DFT results

crystal & symmetry & system & experiment & functional & result \\
\hline
CsBrO4 & I41/amd & compare: mixture & volume = 20.42 Å³/atom (diffraction) & RPBE & V$_0$ (RPBE) 25.20 Å³/atom; formation energy computed using the RPBE functional -0.303 eV/atom \\
chromium carbodiimide (Cr$_2$(CN$_2$)$_3$) & R-3c, #167 & compare: mixture & - & RPBE & V$_0$ (RPBE) 11.78 Å³/atom; formation energy computed using the RPBE functional 0.021 eV/atom; largest atomic magnetic moment calculated with the RPBE functional 2.49 Bohr magnetons \\
LuCuSe$_2$ & P2$_1$/c, #14 & compare: mixture & - & RPBE & V$_0$ (RPBE) 21.51 Å³/atom; formation energy computed using the RPBE functional -1.050 eV/atom \\
ordered W$_{0.8}$Mo$_{0.2}$C & P-6m2, #187 & compare: mixture & - & RPBE & V$_0$ (RPBE) 10.62 Å³/atom; formation energy computed using the RPBE functional -0.097 eV/atom \\
WNiIr & P2$_1$/m, #11 & compare: mixture & - & RPBE & V$_0$ (RPBE) 14.02 Å³/atom; formation energy computed using the RPBE functional -0.217 eV/atom \\
K2GdCuMo2O10 & P-1 & compare: mixture & - & RPBE & V$_0$ (RPBE) 17.62 Å³/atom; formation energy computed using the RPBE functional -1.965 eV/atom; largest atomic magnetic moment calculated with the RPBE functional 6.82 Bohr magnetons \\
Mn$_{11}$SiO$_{24}$ & P2, #3 & compare: mixture & - & RPBE & V$_0$ (RPBE) 9.41 Å³/atom; formation energy computed using the RPBE functional -1.568 eV/atom; largest atomic magnetic moment calculated with the RPBE functional 2.36 Bohr magnetons \\
NaCaC$_9$ & P-3m1, #164 & compare: mixture & - & RPBE & V$_0$ (RPBE) 12.97 Å³/atom; formation energy computed using the RPBE functional 0.034 eV/atom \\
ordered PtSn$_{0.5}$Si$_{0.5}$ & Pmn2$_1$, #31 & compare: mixture & - & RPBE & V$_0$ (RPBE) 18.01 Å³/atom; formation energy computed using the RPBE functional -0.546 eV/atom \\
Cs$_2$Mn$_3$Te$_4$ & Ibam, #72 & compare: mixture & volume = 35.18 Å³/atom (108 K, diffraction) & RPBE & V$_0$ (RPBE) 38.66 Å³/atom; formation energy computed using the RPBE functional -0.675 eV/atom; largest atomic magnetic moment calculated with the RPBE functional 4.22 Bohr magnetons \\
TlBCl$_4$ & P-1, #2 & compare: structure & - & RPBE & V$_0$ (RPBE) 43.20 Å³/atom; formation energy computed using the RPBE functional -1.031 eV/atom \\
chalcopyrite CuBS$_2$ & - & compare: elements & - & RPBE & V$_0$ (RPBE) 14.68 Å³/atom; formation energy computed using the RPBE functional -0.269 eV/atom \\
Cu3Au-type ZrPt$_3$ & - & compare: structure & volume = 15.88 Å³/atom (diffraction); ZrPt3 (P63/mmc): formation enthalpy = -552 kJ/mol (298 K) & RPBE & V$_0$ (RPBE) 16.85 Å³/atom; formation energy computed using the RPBE functional -1.022 eV/atom \\
KLi$_6$AsSe$_2$ & R-3m, #166 & compare: mixture & - & RPBE & V$_0$ (RPBE) 19.38 Å³/atom; formation energy computed using the RPBE functional -0.956 eV/atom \\
zinc titanium nitride (ZnTiN$_2$) & P3m1, #156 & compare: structure & - & RPBE & V$_0$ (RPBE) 11.06 Å³/atom; formation energy computed using the RPBE functional -0.637 eV/atom \\
Y$_3$Au$_3$Sb$_4$ & I-43d, #220 & compare: elements & volume = 23.66 Å³/atom (diffraction) & RPBE & V$_0$ (RPBE) 25.27 Å³/atom; formation energy computed using the RPBE functional -0.807 eV/atom \\
lithium orthothiostannate (Li$_4$SnS$_4$) & I-4, #82 & compare: structure & - & RPBE & V$_0$ (RPBE) 23.55 Å³/atom; formation energy computed using the RPBE functional -1.005 eV/atom \\
TiWC$_2$ & P6$_3$/mmc, #194 & compare: mixture & - & RPBE & V$_0$ (RPBE) 10.34 Å³/atom; formation energy computed using the RPBE functional -0.462 eV/atom \\
YPt$_2$Si$_2$ & P4/nmm, #129 & compare: elements & - & RPBE & V$_0$ (RPBE) 17.73 Å³/atom; formation energy computed using the RPBE functional -1.070 eV/atom \\
calcium perchlorate (Ca(ClO$_4$)$_2$) & Fddd, #70 & compare: mixture & Ca(ClO4)2 (Pbca): formation enthalpy = -176.09 kcal/mol (298 K); Ca(ClO4)2 (Pbca): volume = 13.46 Å³/atom (295 K, diffraction) & RPBE & V$_0$ (RPBE) 17.49 Å³/atom; formation energy computed using the RPBE functional -0.345 eV/atom \\
Sr2Ac6O11 & R-3m & compare: mixture & - & RPBE & V$_0$ (RPBE) 19.19 Å³/atom; formation energy computed using the RPBE functional -2.982 eV/atom \\
Cu2Ni(CN)3 & Cmc21 & compare: elements & - & RPBE & V$_0$ (RPBE) 12.67 Å³/atom; formation energy computed using the RPBE functional 0.545 eV/atom; largest atomic magnetic moment calculated with the RPBE functional 0.81 Bohr magnetons \\
Mg$_2$NbN$_3$ & C2/m, #12 & compare: structure & - & RPBE & V$_0$ (RPBE) 10.81 Å³/atom; formation energy computed using the RPBE functional -0.833 eV/atom \\
VNaSiO5 & C2/c & compare: mixture & - & RPBE & V$_0$ (RPBE) 11.39 Å³/atom; formation energy computed using the RPBE functional -2.207 eV/atom \\
α-MoO3 & Pnma & compare: structure & volume = 12.68 Å³/atom (diffraction), formation enthalpy = -745.3 kJ/mol, or -1.931 eV/atom (298 K, Kubaschewski thermochemical tables) & RPBE & V$_0$ (RPBE) 16.78 Å³/atom; formation energy computed using the RPBE functional -1.809 eV/atom \\
tetragonal Na$_2$ZnSnS$_4$ & - & compare: mixture & - & RPBE & V$_0$ (RPBE) 26.82 Å³/atom; formation energy computed using the RPBE functional -0.819 eV/atom \\
Li$_5$MnN$_4$ & Pmmn, #59 & compare: mixture & - & RPBE & V$_0$ (RPBE) 10.40 Å³/atom; formation energy computed using the RPBE functional -0.419 eV/atom \\
LiTl$_2$GaF$_6$ & Fm-3m, #225 & compare: mixture & - & RPBE & V$_0$ (RPBE) 15.89 Å³/atom; formation energy computed using the RPBE functional -2.299 eV/atom \\
BePO$_3$F & R3, #146 & compare: mixture & - & RPBE & V$_0$ (RPBE) 18.59 Å³/atom; formation energy computed using the RPBE functional -2.400 eV/atom \\
lithium cyanate (LiOCN) & R3m, #160 & compare: mixture & - & RPBE & V$_0$ (RPBE) 12.42 Å³/atom; formation energy computed using the RPBE functional -0.916 eV/atom \\